DFT results

Compound, Symmetry, System, Method, Remark, Result, experiment
PbSi2 (11-20), P3m1, 6.3-Å-thick slab, PBE, -, surface energy 0.54 J/m2, -
AlN (10-10), -, 5.4-Å-thick slab, HSE06@PBE, -, computed smallest direct gap 3.922 eV, "bulk AlN (adamantine, P63mc): band gap 6.2 eV (300 K)"
post-perovskite IrCaO3, -, -, LDA (VWN), -, net magnetization 0.00 Bohr magnetons per atom, "saturation moment per atom 0.008 μB (polycrystal, 5 K, SQUID magnetometry)"
Zn3SSeTe (11-20), P3m1, 4.0-Å-thick slab, PBEsol, -, electron affinity χ 3.17 eV, -
NiCu6, C2/m, "(001) surface, 7.6 Å film", PBE, -, work function Φ 4.52 eV, -
NiRuHf2, P4/mmm, -, RPBE, -, electronic density of states near the Fermi level (within about 0.2 eV) 0.725 states/eV per atom, -
Ti2CN, Cmmm, "Sn substituting for Ti (site 1 of 4), 6.25% Sn", PBE, -, electronic density of states near the Fermi level (within about 0.4 eV) 0.307 states/eV per atom, -
ordered Zr0.5Ti0.5Re2, P6_3mc, -, PET-OMat-S (machine-learned potential), -, G_Hill 59.43 GPa; isotropic Young's modulus in the Voigt–Reuss–Hill (VRH) scheme 165.3 GPa; max. Γ phonon freq. (computed cell) 257.7 cm^-1; formation energy referenced to the P63/mmc phases of ZrRe2 and TiRe2 4.538 meV atom⁻¹; Poisson's ratio from the Hill-averaged bulk and shear moduli 0.391; polycrystalline longitudinal sound velocity 4.796 km s⁻¹, -
NaAgCl2, P4/mmm, "S substituting for Cl (next to 4 Ag and 2 Na), 1 in 16", PBE, doubtful: it includes the strain energy of another functional's geometry, energy of substitution 1.62 eV, -
Nb2TiN3 (010), Cmcm, 7.6-Å-thick slab, r2SCAN, -, surface energy 2.21 J/m2, -
9R Li, R-3m, "neutral vacancy (V_Li) (site 2 of 2), 48-atom supercell, elemental reference states", WC, doubtful: it includes the strain energy of another functional's geometry, formation energy 0.61 eV, -
CuSc3S3Te2, P-62m, -, PBE, -, c33 54.71 GPa; c44 0.89 GPa; max. Γ phonon freq. (computed cell) 367.3 cm^-1; Poisson's ratio from the Hill-averaged bulk and shear moduli 0.451, -
RuNi (110), P4/mmm, 9.0-Å-thick slab, r2SCAN, -, work function Φ 4.87 eV, -
PtSnSe3S, -, 2D slab, MACE-MPA-0 (machine-learned potential), -, ΔHf -0.36 eV atom⁻¹, -
TiSi (010), Cmmm, 10.3-Å-thick slab, LDA, -, electronic density of states near the Fermi level (within about 0.2 eV) 0.728 states/eV per atom, -
Mo3TiCN3, P3m1, -, r2SCAN, -, ΔHf -0.68 eV atom⁻¹, -
β-Mn-type Al2Mo3C, -, "nitrogen-on-carbon substitution (N_C), 1-in-4 replacement", PBEsol, -, unit-cell edge length a 6.816 Å; average distance from the dopant site to its 6 nearest neighbors 2.128 Å; lattice volume change on a per-atom basis -0.377 %, -
BN, P-6m2, "neutral N interstitial, 36-atom cell, N-rich", LDA, doubtful: it includes the strain energy of another functional's geometry, formation energy 4.62 eV, -
Cd2PCl (11-20), R3m, 10.8-Å-thick slab, BLYP, doubtful: it includes the strain energy of another functional's geometry, surface energy 0.12 J/m2, -
ordered GaTe0.5S0.5, -, 2D slab, MACE-MPA-0 (machine-learned potential), -, max. Γ phonon freq. (computed cell) 271.8 cm^-1, -
WNbSe4, Pmmn, "2D slab, 1L nanosheet", LDA, doubtful: it includes the strain energy of another functional's geometry, ΔHf -0.68 eV atom⁻¹, -
ordered Zr0.5Ti0.5SnS4, C2/m, "neutral native tin interstitial (Sn_i), 24-atom supercell", r2SCAN, -, largest atomic shift in the host crystal 0.248 Å, -
MgO, Fm-3m, "neutral Li interstitial, 54-atom cell, Mg-rich", PBE, -, formation energy 4.94 eV, -
In, Fm-3m, "(001) surface, 11.7 Å film", PBE, -, work function Φ 3.75 eV, "In (tetragonal, I4/mmm): work function 4.12 eV"